DFT results

LaCu2P2 (11-20) (P-3m1, #164), 7.9-Å-thick slab | DFT-LDA | DOS within ~0.2 eV of EF: 0.501 states/eV per atom
Pd2In3 (P-3m1), Ga substituting for In (11-fold site), 1 in 27 | GGA-PBEsol | DOS within ~0.4 eV of EF: 0.271 states/eV per atom
ZrTiN (C2/m, #12), neutral native N interstitial, 36-atom simulation cell, with respect to the elemental phases | DFT-LDA (remark: doubtful: it includes the strain energy of another functional's geometry) | defect formation energy: -4.55 eV
Ag5ZnSb (P4/mmm, #123), Ni-on-Zn substitution, 1/4 substitution | r2SCAN+rVV10 | DOS within ~0.4 eV of EF: 0.388 states/eV per atom
ScGaAl (P-6m2, #187) | DFT-LDA | DOS within ~0.4 eV of EF: 0.382 states/eV per atom
Hf4SiN3 (P6_3/mmc, #194), neutral interstitial C atom, 48-atom simulation cell, with respect to the elemental phases | GGA-PBEsol | defect formation energy: 0.33 eV
PdFeTe2 (10-10) (P-3m1, #164), 10.3-Å-thick slab | r²SCAN | mean nearest-neighbour distance: 2.727 angstrom | distance between the top and bottom atomic planes of the slab: 9.772 angstrom | closest atom–atom distance: 2.698 angstrom
CaLa2Zn3 (P4/mmm) | r²SCAN | DOS within ~0.4 eV of EF: 0.777 states/eV per atom
ordered Cd0.5Hg0.5S0.5Se0.5 (Pmn2_1, #31), neutral antisite S on the Se sublattice, 32-atom simulation cell, with respect to the elemental phases | MS1 (remark: doubtful: it includes the strain energy of another functional's geometry) | defect formation energy: -0.03 eV
Mn2FePtNi2 (1 1 0) (P4mm, #99), 7.7-Å-thick slab | PET-OMat-S (machine-learned potential) | specific surface energy: 1.92 J m-2
ordered KI0.75Cl0.25 (Pm-3m, #221) | LAK | harmonic average of the effective mass of holes over crystal directions: 1.107 m_e | energy relative to the composition-weighted average of KCl and KI in their Fm-3m forms: 43.74 meV/atom
Al8C3N4 (R-3m, #166), S-on-N substitution (site 2 of 2), 1/12 substitution | r²SCAN (remark: doubtful) | substitution energy E_sub: 2.56 eV
Ti3TaNb (1 1 0) (C2/m, #12), 9.6-Å-thick slab | HSE (remark: doubtful: it includes the strain energy of another functional's geometry) | specific surface energy: 2.24 J m-2
CoNi3Cu2 (1 0 0) (Pmn2_1, #31), 7.4-Å-thick slab | r²SCAN | net magnetization: 0.65 Bohr magnetons per atom
ZnSnAsSb (Cc), Pb substituting for Sn, 1 in 8 | PET-OMAD-S+D3(BJ) (machine-learned potential) | substitution energy E_sub: 0.73 eV
Ca3Mg2Al7, (100) film, about 14 Å thick (on the ordered crystal's own axes), with Ga for the outermost Al | SCAN+rVV10 (remark: doubtful: a label or description may not fit the structure that was computed) | DOS within ~0.2 eV of EF: 0.418 states/eV per atom
zirconium trisulfide (ZrS3) (P2_1/m, #11) | HSE06+D3 | average interlayer distance d: 9.098 angstrom
NbV2Ga2, (001)-oriented film, thickness ≈ 10 Å, indexed as {110} in the underlying tetragonal cell, W substituted for the outermost V | HSE12s (remark: doubtful: the cells may be in different spin or electronic states, so their differences needn't come from the stated change) | WF: 4.49 eV
HfWSi (Pnma, #62) | r2SCAN+SOC | DOS within ~0.4 eV of EF: 0.348 states/eV per atom
ordered Li4OBr0.5Cl1.5 (Amm2, #38) | r²SCAN | CBM effective mass: 0.53 m_e
HfPt2Si2 (I4/mmm) | GGA-PBEsol | V/N: 15.7 Å³/atom
ordered RhGa0.25Al0.75 (P4/mmm, #123), Au-on-Rh substitution, 1/16 substitution | rMS-RPBEl | DOS within ~0.4 eV of EF: 0.430 states/eV per atom
CaAuAl (Pnma, #62) | r²SCAN | lattice constant a: 7.297 angstrom | unit-cell parameter b: 4.506 angstrom | c-axis lattice parameter: 7.753 angstrom [observed: a = 7.282, b = 4.503, c = 7.789 Å (X-ray diffraction, on the paper's own axes)]
W2ReS4Se2 (Cm, #8), atomically thin sheet, 1L | rVV10 (remark: doubtful) | WF: 4.32 eV
CaHgI2 (11-20) (R-3m, #166), 11.0-Å-thick slab | DFT-LDA (remark: doubtful: it includes the strain energy of another functional's geometry) | specific surface energy: 0.19 J m-2
MgTb (Pm-3m), (110) surface, 8.0 Å film | LDA (VWN) (remark: doubtful: it includes the strain energy of another functional's geometry) | specific surface energy: 1.00 J m-2
Pt5In2 (1 1 0) (Cccm, #66), 11.9-Å-thick slab | HSE | computed band gap Eg: 0.00 eV
TaNbCrRu (P4mm), (110) surface, 8.7 Å film | HSE (remark: doubtful: the cells may be in different spin or electronic states, so their differences needn't come from the stated change) | WF: 4.60 eV
Ba4SrGaAl5 (P-6m2, #187), neutral Al vacancy defect (6-fold site), periodic cell with 33 atoms | r²SCAN | average outward movement of the atoms coordinating the defect site: 0.037 angstrom | largest host-atom relaxation distance: 0.463 angstrom
SnGe4Si (0 1 0) (Cm, #8), 6.1-Å-thick slab passivated with hydrogen | GGA-PBEsol | electron affinity (EA): 3.37 eV
Mg3FeAl9Si5 (P31m, #157), Bi-on-Si substitution (site 2 of 2), 1/15 substitution | DFT-LDA | DOS within ~0.4 eV of EF: 0.271 states/eV per atom
Cu2Al5 (R-3m, #166) | MS-PBEl | DOS within ~0.4 eV of EF: 0.337 states/eV per atom